formula & space group & case & experiment & functional & remark & result \\
\hline
cubic Pr & Fm-3m & - & - & RPBE & - & net spin moment 2.83 μB/atom \\
Cu & Fm-3m & - & volume 11.81 Å³/atom (diffraction) & r²SCAN & - & volume per atom 11.5 A^3/atom \\
trigonal RuIr2Co3 & P3m1 & - & - & MACE-MPA-0 (machine-learned potential) & - & volume per atom 12.9 A^3/atom \\
trigonal TaMoN2 & P3m1 & - & - & GGA-PBE & - & density of states N(E) averaged over approximately E_F ± 0.2 eV 0.595 states/eV per atom \\
half-Heusler HfNiSi & - & uniaxial [001] strain of +2.25% & - & RPBE & - & lowest zone-center optical phonon frequency (negative if imaginary) 227.5 cm-1 \\
trigonal YLuAl2O6 & P-3m1 & - & - & LDA & - & volume per atom 11.1 A^3/atom \\
Li2NbSe2 & P-4m2 & on the lattice of Li2CrSe2 & - & SevenNet-0 (machine-learned potential) & without LO-TO splitting & maximum zone-center phonon frequency (no LO-TO splitting) 350 cm-1 \\
Cs2CuInBr6 & I4/mmm & -0.75% biaxial strain in the (110) plane & - & GGA-PBE & - & hole eff. mass (directional harmonic avg.) 0.952 m₀; E(ε) − E(0) 0.453 meV per atom; mean in-plane stress σ_∥ (positive = tensile) -0.235 GPa \\
monoclinic VPtTe4 & P2/m & uniaxial [001] strain of -1.5% & - & PBE+D3(BJ) & - & net spin moment 0.27 μB/atom \\
monoclinic SnPtTe4 & C2/m & - & - & LDA & - & density of states N(E) averaged over approximately E_F ± 0.2 eV 0.449 states/eV per atom \\
monoclinic W2MoGe3Si3 & Cm & uniaxial [001] strain of +0.75% & - & GGA-PBE & - & calculated VBM–CBM gap 0.00 eV \\
In2PAs & P3m1 & -0.5% uniaxial strain along [0001] & - & GGA-PBE & - & calculated minimum direct band gap 0.179 eV \\
Hg2AsI & R3m & - & - & PET-MAD-S 1.6 (machine-learned potential) & - & lowest zone-center optical phonon frequency (negative if imaginary) 14.14 cm-1 \\
cubic Y4FePb12 & Im-3m & - & - & GGA-PBE & - & net spin moment 0.15 μB/atom \\
rhombohedral ordered GaTe0.5Se0.5 & R3m & - & - & LDA & - & lowest zone-center optical phonon frequency (negative if imaginary) 52.32 cm-1 \\
MoW2NbC4 & Pmm2 & at 5 GPa & - & PET-OMat-S (machine-learned potential) & - & volume per atom 10.6 A^3/atom \\